{"formula": "Pr5Si4", "sg": "P41212, No. 92", "xc": "r2SCAN", "volume [A^3/atom]": 27.1, "experimental value": "volume = 25.97 Å³/atom (diffraction)"}
{"formula": "Mg4FeRh5", "sg": "P4/mmm, No. 123", "xc": "r2SCAN", "volume [A^3/atom]": 14.4}
{"formula": "Nd3Cu3Sb4", "sg": "I-43d, No. 220", "xc": "r2SCAN+rVV10", "volume [A^3/atom]": 22.8}
{"formula": "La2Ni4GeP3", "sg": "P4mm", "xc": "r2SCAN", "volume [A^3/atom]": 15.9}
{"formula": "Ba4Nb2WO12", "sg": "R3m, No. 160", "xc": "r2SCANh", "volume [A^3/atom]": 14.2}
{"formula": "luzonite-type In3GaAs4", "sg": "P-43m", "xc": "r2SCAN+rVV10", "volume [A^3/atom]": 26.6}
{"formula": "SrGa2S4", "sg": "Cccm, No. 66", "xc": "r2SCAN", "volume [A^3/atom]": 23.9}
{"formula": "Sr2OsTaO6", "sg": "C2/m, No. 12", "xc": "r2SCAN", "volume [A^3/atom]": 12.7}
{"formula": "LaBiO2I2", "sg": "P4mm, No. 99", "xc": "r2SCAN+D4", "volume [A^3/atom]": 25.8}
{"formula": "Ho3SnN", "sg": "Pm-3m, No. 221", "xc": "PBEsol", "volume [A^3/atom]": 20.8}
{"formula": "Ca6Zn2In", "sg": "Immm, No. 71", "xc": "r2SCAN+rVV10", "volume [A^3/atom]": 31.0}
{"formula": "La3MgO", "sg": "Pm-3m", "xc": "r2SCAN+rVV10", "volume [A^3/atom]": 26.6}
{"formula": "LaY2Te4", "sg": "Cmcm, No. 63", "xc": "r2SCAN+rVV10", "volume [A^3/atom]": 33.2}
{"formula": "Sc3PdCu8", "sg": "P3m1, No. 156", "xc": "r2SCAN", "volume [A^3/atom]": 14.1}
{"formula": "GaAl2N3", "sg": "Cmc21, No. 36", "xc": "HSE06", "volume [A^3/atom]": 10.7}
{"formula": "silver subfluoride (Ag2F)", "sg": "P-3m1, No. 164", "xc": "r2SCAN+D4", "volume [A^3/atom]": 14.6, "experimental value": "volume = 14.56 Å³/atom (diffraction)"}